Formula & Space group & System & Functional & Remark & Result & measured \\
\hline
NaMoTl$_2$F$_6$ & Fm$\bar{3}$m, No. 225 & +1% biaxial strain parallel to (111) & hybrid DFT (HSE06) & - & average volume per atom 16.7 Å³ per atom & unstrained NaMoTl2F6 (Fm-3m): volume = 16.17 Å³/atom (diffraction) \\
RaS$_2$ & C2/c, No. 15 & +1.6% biaxial strain parallel to (001) & DFT (r2SCAN) & without LO-TO splitting & highest optical phonon frequency at Γ 473 cm⁻¹ & - \\
CsGaH$_4$ & F$\bar{4}$3m, No. 216 & - & r2SCAN+D3(BJ) & - & formation energy per atom -0.23 eV atom⁻¹ & - \\
BaPt$_2$As & I$\bar{4}$2d, No. 122 & under 1.5 GPa pressure & BEEF-vdW & - & average DOS within approximately ±0.2 eV of the Fermi level 0.302 states/eV per atom & - \\
Ba$_2$CaB$_2$SeS$_5$ & Cm, No. 8 & - & hybrid DFT (HSE06) & - & average volume per atom 24.8 Å³ per atom & - \\
BrCs$_{2}$ILi$_{2}$O & I4mm, #107 & - & DSH & - & calculated min. direct gap 4.728 eV & - \\
CdMg$_{2}$PbSSe$_{2}$Te & P1, #1 & - & DFT (r2SCAN) & - & directionally averaged hole effective mass (harmonic mean) 0.640 m₀; frequency of the highest optical mode at Γ in the computed cell 322.1 cm⁻¹; formation energy referenced to the Cm phases of PbCd$_3$TeSSe$_2$ and PbMg$_3$TeSSe$_2$ 0.873 meV atom⁻¹ & - \\
VPtGe & P2$_1$/m, No. 11 & - & LDA+SOC & - & average DOS within approximately ±0.2 eV of the Fermi level 0.541 states/eV per atom & - \\